Simulation summary

compound & space group & system & theory & volume [Å³ per atom] & experiment \\
\hline
hexagonal Ti₂NbCu₃ & P6̄m2 & - & MACE-MPA-0 (machine-learned potential) & 15.0 & - \\
tetragonal PdAuSn₄ & P4/mmm & - & r²SCAN+SOC & 23.9 & - \\
ScGaAlN3 & P3m1 & +1% uniaxial strain along [1-100] & r²SCAN & 9.8 & - \\
RbKAu2Se2 & P-3m1 & - & PET-OMat-S+D3(BJ) (machine-learned potential) & 27.9 & - \\
orthorhombic Rb₂TlI₃ & Immm & (001) biaxial strain, ε = -1.5% & LDA & 41.9 & - \\
rhombohedral Sn₄SSeTe₂ & R3̄m & under an applied pressure of 1.5 GPa & GGA-PBEsol & 27.1 & - \\
monoclinic Nb₂O₅ & C2/m & under uniaxial strain of +2% in the [001] direction & GGA-PBEsol & 17.9 & unstrained Nb2O5 (C2/m): volume 14.64 Å³/atom (diffraction) \\
tetragonal BaLaRu₂Ge₂ & P4mm & - & PET-OMAD-S (machine-learned potential) & 23.1 & - \\
monoclinic Sn₃SSe₂ & C2/c & - & r²SCAN+rVV10 & 25.9 & - \\
WMo2Pt & P42/mmc & - & EAM (force field) & 16.2 & - \\
monoclinic Cu₂CdIn₂Se₃S₂ & Cm & - & PET-OMAD-S (machine-learned potential) & 23.4 & - \\
trigonal Mo₆BGe₂ & P3̄1m & - & LDA & 15.7 & - \\
cubic TiRu₃B & Pm3̄m & - & MS1 & 13.0 & - \\
CoPt3Si8 & Cmmm & - & PET-OMat-S (machine-learned potential) & 15.4 & - \\
monoclinic Ca₂Cu₄SeO₃ & Cm & - & HSE06 & 14.3 & - \\
cubic WGe & P2₁3 & under uniaxial strain of -4.5% in the [111] direction & HSEsol & 14.7 & - \\
trigonal GaSb₃As₄ & P3̄m1 & - & MS-B86bl & 23.3 & - \\
Zn3BN3 & P4/mmm & - & MACE-MPA-0 (machine-learned potential) & 10.9 & - \\
rhombohedral Mg₂Cd₃Te₅ & R3m & (101̄0) biaxial strain, ε = -3% & PET-OMat-S+D3(BJ) (machine-learned potential) & 33.0 & - \\
orthorhombic CdPbPAs & I2₁2₁2₁ & - & PBEsol+D3(BJ) & 27.5 & - \\
tetragonal LaAuSb₂ & P4/nmm & - & BLYP & 29.0 & volume 25.66 Å³/atom (diffraction) \\
trigonal GeBr₂ & P3̄m1 & - & rVV10 & 29.8 & GeBr2 (P21/c): volume 30.49 Å³/atom (diffraction) \\
Mg2HgZn2O5 & R3m & at 12 GPa & HSE06 & 11.8 & - \\
Ga2Al3As5 & Cm & -2.4% uniaxial strain along [100] & HSE06 & 22.6 & - \\